According to HSE06, zinc indium sulfide (space group P$\bar{4}$2m, No. 111) has a volume of 24.3 Å³ per atom. Experimentally, ZnIn2S4 (R3m) has a volume of 22.90 Å³/atom (diffraction).
According to rev-vdW-DF2, Hf2 S4 Se2 Ti1 (space group Cm, No. 8) has a volume of 21.9 Å³ per atom.
At the r2SCAN level, Nb1 Rh3 (space group Pm$\bar{3}$m, No. 221) shows a volume of 14.5 Å³ per atom. Experiment gives Nb1 Rh3 (Pm-3m) a volume of 14.34 Å³/atom (diffraction).
At the PET-OMAD-S (machine-learned potential) level, ordered Hg$_{0.25}$Zn$_{0.75}$Se (space group P3m1, No. 156) shows a volume of 23.9 Å³ per atom.
At the PET-MAD-S 1.6 (machine-learned potential) level, Hf1 S4 W1 (space group P2$_{1}$, No. 4) shows a volume of 18.3 Å³ per atom.
According to PBEsol, TaIr2RuSi2 (space group I4mm) has a volume of 13.6 Å³ per atom.
At the revTPSS level, rubidium tetrathioarsenate (space group I$\bar{4}$3m, No. 217) shows a volume of 32.7 Å³ per atom.
According to r2SCAN, TiMoCo6 (space group Pmm2) (remark: doubtful) has a volume of 11.7 Å³ per atom.